Simulation summary

- orthorhombic TlAl2Ir3Mn3Ta3 (space group Imm2), -1.5% biaxial strain in the (001) plane: HISS average volume per atom 14.3 Å³/atom
- trigonal Ta2Na2SeS3 (space group P3m1): PET-OMat-S (machine-learned potential) average volume per atom 18.6 Å³/atom
- rhombohedral PbCdBr6 (space group R-3): BEEF-vdW average volume per atom 34.2 Å³/atom
- CdGeAsSb (space group Cc): SevenNet-0 (machine-learned potential) average volume per atom 29.2 Å³/atom
- KNaIn2Si2 (space group P4mm): DFT-PBEsol average volume per atom 26.1 Å³/atom
- triclinic AlGaMgSeS2Te (space group P1), +0.8% biaxial strain in the (001) plane: PET-OMat-S+D3(BJ) (machine-learned potential) average volume per atom 24.8 Å³/atom
- Zr5Ru3 (space group P4/mmm): hybrid DFT (HSE06) average volume per atom 18.5 Å³/atom
- ZnO (space group F-43m): AFQMC average volume per atom 11.9 Å³/atom; vs measured: ZnO (P63mc): volume 11.90 Å³/atom (293 K, diffraction)
- tetragonal yttrium monotelluride (space group P4/nmm): DFT (r2SCAN) average volume per atom 29.2 Å³/atom; vs measured: YTe (Fm-3m): volume 28.57 Å³/atom (diffraction)
- tetragonal CuAg2Mo2 (space group I4mm), +2.4% uniaxial strain along [001]: hybrid DFT (HSE06) average volume per atom 15.3 Å³/atom
- cubic SnAu4Sc (space group F-43m): hybrid DFT (HSE06) average volume per atom 19.9 Å³/atom
- trigonal NiPtSi (space group P3m1), +3.6% uniaxial strain along [1-100]: AM05 average volume per atom 13.1 Å³/atom
- orthorhombic AgPdHf4 (space group Cmmm): DFT (r2SCAN) average volume per atom 19.8 Å³/atom
- hexagonal Ag3Cu (space group P-6m2): rSCAN average volume per atom 16.0 Å³/atom
- rhombohedral CsNCO (space group R3m): DFT-PBEsol average volume per atom 26.4 Å³/atom
- tetragonal Ga2AgW (space group P4/mmm): SCAN average volume per atom 15.4 Å³/atom
- Ag2InGaSeTe3 (space group P1), at 6 GPa: PET-OMat-S (machine-learned potential) average volume per atom 27.2 Å³/atom
- LiBeAs (space group P4/nmm), -3% biaxial strain in the (100) plane: r2SCAN+D3(BJ) average volume per atom 13.4 Å³/atom; vs measured: unstrained LiBeAs (P4/nmm): volume 14.57 Å³/atom (diffraction)
- tetragonal AlRh2Nb (space group P4/mmm): DFT-PBEsol average volume per atom 14.3 Å³/atom
- ilmenite-type ZnSnO3 (space group R-3): hybrid DFT (HSE06) average volume per atom 11.4 Å³/atom
- tetragonal scandium orthotantalate (space group I-4m2), -2.25% uniaxial strain along [001]: DFT (LDA) average volume per atom 12.6 Å³/atom
- tetragonal BiVTi2 (space group P4/mmm): PET-OMat-S (machine-learned potential) average volume per atom 18.1 Å³/atom
- orthorhombic Cs4Au2PBi (space group Amm2): optB88-vdW average volume per atom 40.6 Å³/atom
- monoclinic Al2Cu3Ag2 (space group C2/m): hybrid DFT (HSE06) average volume per atom 14.3 Å³/atom